Simulation summary

Compound; Space group; System; Theory; Remark; Average volume per atom [Å³ per atom]; experiment
Ga₂PAs; Ima2; -; GGA-PBEsol; -; 21.3; -
Ti₂PtCu; P4mm; -; SCAN; -; 14.8; -
lithium hydride; Fm3̄m; -; MACE-MPA-0 (machine-learned potential); -; 8.0; volume = 8.45 Å³/atom (diffraction)
InGa₄P₅; R3m; pressure: 0.5 GPa; GGA-PBE; -; 22.0; -
Ba₂TiSnO₆; P4/mmm; -; GGA-PBEsol; -; 13.3; -
Al₄TeSeS₂; P3m1; pressure: 1.5 GPa; rVV10; -; 24.4; -
Zn₃InAlO₆; R3m; -; MACE-MPA-0 (machine-learned potential); -; 12.0; -
WGeSi; Pm; biaxially strained by -2% in the (001) plane; GGA-PBE; -; 14.1; -
CSi3; P3m1; +2.4% biaxial strain in the (0001) plane; MACE-MPA-0 (machine-learned potential); -; 15.1; -
PtCd; R3̄m; -; GGA-PBEsol; -; 16.7; -
purple plague (gold dialuminide); Fm3̄m; +0.5% [111] uniaxial strain; EAM (force field); -; 19.8; unstrained AuAl2 (Fm-3m): volume = 18.00 Å³/atom (diffraction)
aluminium nitride; P6̄m2; -; GGA-PBE; -; 9.0; AlN (P63mc): volume = 10.43 Å³/atom (diffraction)
rocksalt zinc telluride; Fm3̄m; -; PET-OMat-S (machine-learned potential); -; 24.2; ZnTe (F-43m): volume = 28.22 Å³/atom (diffraction)
MgLu₂Se₄; Fd3̄m; -; AM05; -; 26.4; -
Janus SnSSe; P3m1; +0.5% biaxial strain in the (0001) plane; PBE+D3(BJ); -; 24.2; -
CoFe; P6̄m2; -; LDA; doubtful; 9.6; CoFe (Pm-3m): volume = 11.66 Å³/atom (diffraction)